Calculated properties

TaFeRh$_2$ in P4/mmm; MACE-MPA-0 (machine-learned potential); volume 14.3 Å³ per atom
L10 VPt, +2% (001) biaxial strain; PBEsol; volume 14.1 Å³ per atom [measured: unstrained VPt (P4/mmm): volume 14.08 Å³/atom (diffraction)]
CsRbSn$_2$O$_3$ in R-3m, -0.8% (10-10) biaxial strain; r²SCAN; volume 24.8 Å³ per atom
TiSi$_3$C$_4$ in P3m1; LDA; volume 10.8 Å³ per atom
NbSiSb in P4/nmm; HSE06; volume 18.0 Å³ per atom
CsInF3 in Fm-3m; AM05; volume 21.0 Å³ per atom
TlGaSSe in C2/m; rVV10; volume 25.9 Å³ per atom
SrZnC$_2$O$_6$ in R-3, +1.5% (10-10) biaxial strain; SevenNet-l3i5+D3(BJ) (machine-learned potential); volume 12.0 Å³ per atom
Ni6BSn2 in Fm-3m; GAM; volume 12.2 Å³ per atom
HgGaAlTeS$_2$Se in P1; r²SCAN; volume 26.2 Å³ per atom
ordered Sn$_{0.125}$Si$_{0.375}$Ge$_{0.5}$ in Pm; PBEsol; volume 23.0 Å³ per atom
TiIrZnAl in F-43m, -3% strain applied along the [111] axis; PBEsol; volume 13.9 Å³ per atom